HSE06@PBE predicts that a nanosheet of monoclinic SSe₂Sn₄Te [Pm] (2-layer) has a calculated band-gap energy of 0.9 eV.
PBEsol gives the (101̄0) surface of epsilon-tantalum nitride [P6̄2m] (slab thickness = 12.0 Å) a surface energy of 3.0 J m⁻².
HSE06@PBE predicts that the (100) surface of tetragonal lithium indium oxide (slab thickness = 8.7 Å) has a calculated band-gap energy of 3.3 eV. Experimentally, bulk LiInO2 (tetragonal, I41/amd) has a band gap of 4.0 eV (powder, UV-vis diffuse reflectance).
PBE gives the (100) surface of orthorhombic B₂NbSc [Pmn2₁] (slab thickness = 7.9 Å) an average nearest-neighbor distance of 2.062 Å, a film thickness measured between the outermost atomic centers of 6.695 Å and a min. internuclear distance of 1.730 Å.
HSE06 gives the (110) surface of tetragonal LaVO4 [I41/amd] (10.5 Å film) a calculated band-gap energy of 4.4 eV. Measurements on LaVO4 (P21/c) find an optical gap of 3.4 eV (roughly, from a Tauc plot that assumes an indirect gap, at room temperature, by diffuse reflectance, on a polycrystal).
SevenNet-l3i5 (machine-learned potential) gives ε-cobalt monosilicide an average volume per atom of 11 Å^3/atom.
PBE predicts that the (112̄0) surface of trigonal CGeSi₂ [P3m1] (slab thickness = 3.5 Å) has an ionization potential (IP) of 4.8 eV.
PBEsol gives the (11-20) surface of NiPt [R-3m] (9.3 Å film) a WF of 4.6 eV.